Computed values

| compound | symmetry | case | method | remark | calculated band gap [eV] | experiment |
|---|---|---|---|---|---|---|
| ScCu2Au2Sn | Imm2, orthorhombic | - | HSE | - | 0.00 | - |
| RbNa2AgS2 | Pnnm, orthorhombic | - | HSE | - | 3.11 | - |
| AuCoSe2 | P63/mmc | on the lattice of AuCoS2 | HSE | doubtful | 0.42 | - |
| TiMnRu2 | P4/mmm, tetragonal | - | HSE | - | 0.00 | - |
| hexagonal cadmium telluride | - | at p = 2 GPa | HSEsol | - | 1.70 | CdTe (P63mc): band gap 1.47 eV (film, UV-Vis absorption) |
| RbMg4Sb3 | P4/mmm, tetragonal | at p = 2 GPa | BLYP | - | 1.02 | - |
| V4FeW3 | Im-3m | +1.8% shear strain between [110] and [001] | TASK | - | 0.00 | - |
| Hf2SnS2Se4 | P3m1, trigonal | - | r2SCAN+D3(BJ) | - | 0.68 | - |
| Lu3InGaN5 | Imm2, orthorhombic | - | HSE | - | 2.35 | - |
| TaNb2V3Mn6 | Cmmm, orthorhombic | - | HSE | - | 0.00 | - |
| K3GeSe3 | C2/m, monoclinic | biaxially strained by -3.6% in the (010) plane | GGA-PBEsol | - | 1.91 | - |
| SiGe | P-3m1 | -1.5% biaxial strain in the (0001) plane | r²SCAN | - | 0.30 | Si0.5Ge0.5 (alloy, amorphous): optical gap 1.45 eV (film, hydrogenated a-Si,Ge:H, about 50 at.% Ge, glow discharge, Tauc plot) |
| RbKBr2 | Fm-3m | on the lattice of RbKCl2 | revPBE0 | - | 6.34 | - |
| Ag2CaSnCl6 | R3 | on the lattice of Ag2PbSnCl6 | HSE | - | 4.42 | - |
| Li5CdCu4 | Cmmm, orthorhombic | - | r²SCAN | - | 0.00 | - |
| MgGeS2 | P6_3mc, hexagonal | - | r²SCAN | - | 1.61 | - |